Mg1 Pd2 Si1 in Cmcm | r²SCAN, for the best-conducting or the mean polarisation (remark: above a zero of ε1 at 5.04 eV that is too damped to count) | energy of the lowest plasmon for the best-conducting or the mean polarisation 17.13 eV
Cd5Te4S in R3m | AMSET without the carriers' screening of phonons (r²SCAN's bands fitted to HSE06's, with spin-orbit coupling) | share of polar phonons in the pure crystal's scattering of holes at 600 K 92 % | ratio of the best axis's peak power factor with holes at 600 K by AMSET to the worst axis's at that doping 3.0 | peak power factor with holes at 600 K by AMSET along the best axis 4.9 μW/(cm K²) | conductivity with 10¹⁹ holes per cm³ at 600 K by AMSET 40 S/cm | mobility with 10¹⁹ holes per cm³ at 600 K by AMSET 25 cm²/(V s)
CuMnGaS3 in I-42d, temperature: 300 | r2SCAN | share of the heat-carrying phonons' scattering that is by four-phonon collisions in r2SCAN at 300 K 14.5 % | free path beyond which half of the heat is carried at 300 K by the Boltzmann equation in r2SCAN 156.5 nm
B1 Ga1 O4 Sr1 in Ccc2 | r2SCAN | density 3.72 g/cm³ | energy above competing phases 0 meV/atom | cohesive energy 5.86 eV/atom
Ba1 Sn3 in P6_3/mmc | r2SCAN | density 6.30 g/cm³ | energy above competing phases 30 meV/atom | states at Fermi level 0.40 per eV per atom
Ti2ZnN in Cmcm | r²SCAN+rVV10 | calculated band gap 0.0 eV
Cd3 Ni2 Sc2 in Cmmm | r2SCAN | bulk modulus 78 GPa
K1 Nb1 Nd2 O6 in P2_1/c | r2SCAN | shear modulus 42 GPa | Young's modulus 99 GPa
Ca16 N7 O41 Ta7 Zr9 in P1 | Meep, on r²SCAN with the gap of HSE06 | efficiency of a flat lens's zone at 365 nm 79.6 %
Nb3Se2 in I4/mmm | optB86b-vdW | exfoliation energy 30.3 meV/Å²
Pb1 Sb2 Te4 in R-3m, temperature: 600, carriers: holes, doping: 19 | phonons at Γ and the response to a field (r²SCAN+rVV10) | static permittivity, as AMSET was given it 156.2 | polar phonon's effective energy 17 meV
Ca1 Pd2 Sc1 in P4/mmm | PBEsol | resistivity at 300 K of a square wire 8 nm wide 14.3 μΩ cm
Al1 Ga2 Te3 in C2/m, (20-1) facet | r²SCAN+D4 | surface energy 0.1 J/m2
N8 Sc1 Zr6 in Fm-3m | r2SCAN | plasma energy in r2SCAN 5.44 eV | resistivity at 300 K of a square wire 8 nm wide in r2SCAN 28.3 μΩ cm | phonon-limited resistivity at 77 K by Ziman's formula in r2SCAN 1.25 μΩ cm | Drude lifetime of the electrons at 300 K 9.1 fs | rise of the phonon-limited resistivity with temperature at 300 K in r2SCAN 0.464 % per K | ratio of the highest to the lowest resistivity by direction in r2SCAN 1.00
D022 VNi3 | r2SCAN | shear modulus 110 GPa | Young's modulus 287 GPa
Ca2 O8 Ti3 in C2/m | an optimally tuned hybrid (PBE-based) | calculated excess of the least direct gap over the band gap, by the optimally tuned hybrid 0.21 eV | tuned share of exact exchange at short range 23.5 % | spread of the Wannier function that it's tuned on 1.12 Å²
Nd6TmS8 in Fm-3m | r2SCAN | density 5.70 g/cm³ | energy above competing phases -2 meV/atom | states at Fermi level 0.35 per eV per atom
ilmenite-type CoTiO3 | r²SCAN+rVV10 | largest atomic moment 2.52 μB | magnetisation 0.00 T | lead of parallel spins over the best other order -6 meV per magnetic atom; vs observed: ordered moment 3.08 μB (ilmenite, for Co, 1.5 K, neutron powder diffraction)
Ag3SnTe3 in P21/c, (100) surface | r2SCAN | ionization energy 5.4 eV
Se3 Sr1 V1 in P2_1, (20-1) facet | r2SCAN (remark: perhaps lowered by a distortion) | surface energy 0.3 J/m2
Ag1 N2 P1 in I-42d, (213) facet | r2SCAN (remark: may be polar) | surface energy 1.6 J/m2
S1 Si1 Te1 in P-1, temperature: 600, bands: hse06, carriers: holes, doping: 19 | strained cells' levels (r²SCAN, without spin-orbit coupling) | holes' deformation potential 0.6 eV
chalcopyrite AgAlSe2 in I-42d | DD-r²SCANH with spin-orbit coupling | calculated band gap 2.7 eV; vs observed: band gap 2.55 eV
TaZn2 in P63/mmc, (0001) surface | r2SCAN | surface energy 2.2 J/m2